First-principles data

orthorhombic Ba2YAlPo5 (space group Cmc2_1)
functional: r2SCAN+rVV10
formation enthalpy: -1.32 eV per atom

InSnF3 (space group P-3)
functional: optB86b-vdW
net magnetic moment μ: 0.00 μ_B/atom

MgCd3S3Te grown cation-first on InAs that is strained by −2.5%
functional: HSE06 with PBE spin-orbit shift and PBE potential alignment
remark: positive if it keeps its carrier in the second material
valence band edge offset: 1.55 eV
offset between the conduction band minima: 0.0347 eV

orthorhombic ThNi3Al2 (space group Cmmm), (130) surface plane, spin-restricted
functional: r2SCAN+rVV10
specific surface energy: 1.97 J/m²

orthorhombic KSr5TaO8 (space group Immm)
functional: DFT (PBEsol)
average volume per atom: 17.0 A^3/atom

ice VIII (H2O)
functional: r2SCAN meta-GGA
crystal density: 1.58 g/cm³
signed distance to the hull of all other phases (positive above): 15 meV per atom
E_coh per atom: 3.53 eV per atom
experiment: density = 1.5 g/cm³ (ice VIII, 98 K, quenched, metastable at 1 atm, X-ray diffraction); H2O (ice, P63/mmc): cohesive energy = 977.22 kJ/mol (270 K, enthalpy of atomisation from thermochemical data)

tetragonal LiScF4 (space group I4_1/a)
functional: r2SCAN meta-GGA
modulus of rigidity: 34 GPa
E: 92 GPa

orthorhombic Mg8B5N10I (space group Imma)
functional: the study of doping limits (r2SCAN, against HSE06's band edges)
n-type doping limit below the conduction band minimum: -0.95 eV
p-type Fermi-level pinning energy above the valence-band maximum: 0.98 eV
larger of the n-type and p-type doping limits: 0.98 eV

hexagonal LaThN2 (space group P6_3/mmc), (0001) surface plane
functional: r2SCAN meta-GGA
specific surface energy: 1.32 J/m²

cubic PtIn2 (space group Fm-3m)
functional: r2SCAN+rVV10
net magnetic moment μ: 0.00 μ_B/atom

10 µm of hexagonal (2H) carbon with a dopant density of 5×10¹⁵ cm⁻³
functional: DFT (PBEsol)
energy relative to the constituent binaries: 22.8 meV per atom

trigonal HfW2O8 (space group P-3m1)
functional: r2SCAN, averaged at 300 K
avg. mh*: 4.69 m_e

hexagonal K3Sb
functional: r2SCAN+rVV10
net magnetic moment μ: 0.00 μ_B/atom

monoclinic AlBO3 (space group P2_1/c), point defect H_i
functional: r2SCAN meta-GGA
E_bind (single H interstitial): -3.67 eV
lattice volume expansion due to a single hydrogen interstitial: 3.0 Å3
change in total magnetic moment of the cell on adding one H atom: 1 μ_B

cubic Th (space group Fm-3m), (111) surface plane
functional: DFT (PBE)
specific surface energy: 1.06 J/m²

rhombohedral NaAcPo2 (space group R-3m)
functional: HSE06 hybrid DFT
calculated energy band gap: 1.91 eV

orthorhombic Pb2HgF6 (space group Immm), element: F, temperature: 800, vacancies: 0
functional: PET-MAD, by classical dynamics
log10 of the F tracer diffusivity (or its upper bound) at 800 K in the defect-free crystal from universal MLIP molecular dynamics: -4.76 cm²/s
base-10 logarithm of the fluorine ionic conductivity (or its upper limit) in the pristine crystal at 800 K from molecular dynamics with a universal interatomic potential: 0.46 S/cm
activation energy for F diffusion in the perfect crystal from MD with a universal potential: 0.26 eV

tetragonal La2Sc2Sn2C (space group I4/mmm)
functional: DFT (PBEsol)
average volume per atom: 24.6 A^3/atom

ZrNiAl-type ScRuSi, (11-21) surface plane
functional: RPBE
dissociative adsorption barrier of gas-phase N2 (RPBE): 0.55 eV
ΔE‡(N2* dissociation, RPBE): 0.92 eV
DFT-RPBE transition state energy for dissociative chemisorption of N2: 0.55 eV
non-dissociative N2 adsorption energy with the RPBE functional: -0.37 eV
dissociative chemisorption energy of N2 with fragments on neighbouring sites at the RPBE level: -1.14 eV

hexagonal LaPdBi (space group P6_3/mmc), (0001) surface plane
functional: r2SCAN+rVV10
work function φ: 2.11 eV

D03 NdMg3
functional: r2SCAN meta-GGA
average volume per atom: 25.4 A^3/atom
experiment: volume = 25.23 Å³/atom (diffraction)

WS2: monolayer WS2 with 3 S removed, structure 021dd7
functional: PBEsol
energy difference ΔE with respect to the starting configuration: -0.33 eV

hexagonal Ba4Al2Zr2O11 (space group P6_3/mmc)
functional: r2SCAN meta-GGA
formation enthalpy: -3.39 eV per atom

triclinic SnRu2Mo4Se8 (space group P-1)
functional: r2SCAN+rVV10
average volume per atom: 20.5 A^3/atom